With r2SCAN meta-GGA, we obtain for MgMnBi₂ (P-3m1) a volume of 25.9 Å^3/atom.
Calculations on Rb2NiP2 (I4/mmm) with r2SCAN meta-GGA yield a volume of 34.4 Å^3/atom.
With r2SCAN+rVV10, we obtain for Pb3Zn3V2TeO14 (P321) a volume of 14.3 Å^3/atom. In the lab, Pb3Zn3V2TeO14 (P321) shows a volume of 14.47 Å³/atom (293 K, diffraction).
With r2SCAN meta-GGA, we obtain for Cu₂ZrF₁₀ (P-6m2) a volume of 13.5 Å^3/atom.
Calculations on CaMo6Se2S6 (R-3) with r2SCAN meta-GGA yield a volume of 19.4 Å^3/atom.
Calculations on BaBi3Fe4O12 (Pm) with r2SCAN+U yield a volume of 13.7 Å^3/atom.
With r2SCAN+rVV10, we obtain for Tl₄SnSe₂S₂ (P-1) a volume of 30.0 Å^3/atom.
With r2SCAN meta-GGA, we obtain for TaNF (Cc) a volume of 13.0 Å^3/atom.
Calculations on KAgO (Cmc2₁) with r2SCAN meta-GGA yield a volume of 24.8 Å^3/atom. Experimentally, KAgO (I-4m2) has a volume of 22.20 Å³/atom (diffraction).
With r2SCAN+rVV10, we obtain for TaNCl (Pmmn) a volume of 17.3 Å^3/atom.
With r2SCAN meta-GGA, we obtain for hexagonal HfB₂ a volume of 9.9 Å^3/atom. In experiments on it, the volume is 9.90 Å³/atom (diffraction).
Calculations on Ba₂YCu₂CoO₇ (Pmmm) with r2SCAN meta-GGA yield a volume of 13.4 Å^3/atom.
With r2SCAN+U, we obtain for La₂Ni₂O₅ (Imm2) a volume of 13.5 Å^3/atom.
With r2SCAN+U+rVV10, we obtain for SrCoO₂ (I-42d) a volume of 13.9 Å^3/atom.
With r2SCAN+rVV10, we obtain for Tl₂PtSnSe₄ (I4/mcm) a volume of 27.0 Å^3/atom.
Calculations on LiBe₃H₇ (C2) with r2SCAN meta-GGA yield a volume of 8.3 Å^3/atom.